Simulation summary

Calculations on SnSiO4 (space group Cmmm) with DFT (PBEsol) yield a V/N of 10 Å3/atom.
With WC, we obtain for BiInCu (space group P63mc) a DOS near EF (about ±0.2 eV) of 0.469 states/eV per atom.
With DFT (LDA), we obtain for NiRuMo2 (space group Cmmm) a DOS near EF (about ±0.2 eV) of 0.753 states/eV per atom and an avg. Fermi velocity vF of 4.242 10⁵ m/s.
Calculations on Ga4InMgS8 (space group F-43m) (-1% [111] uniaxial strain) with DFT (r2SCAN) yield a lattice parameter a of 10.38 Å, a crystal density of 4.003 g/cm^3, a nearest-neighbor distance averaged over all atoms of 2.450 Å, a shortest center-to-vertex distance in the Ga coordination polyhedron of 2.457 Å, a distance from Ga to its farthest first-shell neighbor of 2.522 Å and a ⟨ε⊥⟩ of 0.285 %.
Calculations on CsYO2 (space group P63/mmc) with DFT (PBEsol) (remark: doubtful: two programs disagree under PBEsol) yield a calculated Eg^dir of 1.322 eV.
With DFT (PBEsol), we obtain for Ga4PN3 (space group P63mc) an isotropic average of the lattice thermal conductivity tensor at 300 K of 52.58 W/(m·K), a phonon thermal conductivity perpendicular to the c-axis at 300 K of 47.04 W/(m·K), a κL along the c axis at 300 K of 63.64 W/(m·K) and an isotopically pure lattice thermal conductivity κ_pure at 300 K, averaged over x, y and z of 54.85 W/(m·K).
Calculations on NbBiO4 (space group C2/c) (biaxially strained by -1% in the (001) plane) with hybrid DFT (HSE06) yield a calculated Eg^dir of 3.842 eV. When NbBiO4 (P-1) is measured, the optical gap is 3.36 eV (at an unstated temperature, by diffuse reflectance, on a polycrystal).
With DFT (r2SCAN), we obtain for Hf3N4 (space group C2/m) (remark: without LO-TO splitting) a highest Γ-point phonon frequency of 779 1/cm.
With DFT (PBEsol), we obtain for PdRuTi4 (space group P4/mmm) a DOS near EF (about ±0.4 eV) of 0.778 states/eV per atom.
Calculations on ordered Rb0.5Cs0.5ScSe2 (space group P-6m2) with DFT (LDA) yield an E_f of -1.7 eV/atom.
With PET-MAD-S 1.6 (machine-learned potential), we obtain for Ti2Ru3Sb2 (space group R3m) a modulus of rigidity (Hill average) of 82.33 GPa, an aggregate Young's modulus Y (VRH) of 212.9 GPa, a stiffness matrix element C11 of 291.2 GPa, a stiffness matrix element C12 of 116.5 GPa, a stiffness matrix element C13 of 113.9 GPa and a stiffness matrix element C33 of 269.9 GPa.
Calculations on PdTi8 (space group I4/mmm) with hybrid DFT (HSE06) yield an E_f of 0.0 eV/atom.
With B3PW91, we obtain for α-PbO2-type CaCl2 a calculated bandgap of 7.5 eV. Experiment gives CaCl2 (Pnnm) a band gap of 10.5 eV (single crystal, XPS and quantum yield).
With WC, we obtain for CuMgBa (space group P4/nmm) (remark: doubtful: it relaxed to a cell whose proportions differ from the given one's by over 8%; without LO-TO splitting) a highest Γ-point phonon frequency of 259 1/cm.
With r2SCAN+D3(BJ), we obtain for In2Al3P4Sb (space group R3m) a V/N of 24 Å3/atom.
Calculations on AlCu2Sr2 (space group Immm) with hybrid DFT (HSE06) yield a V/N of 26 Å3/atom.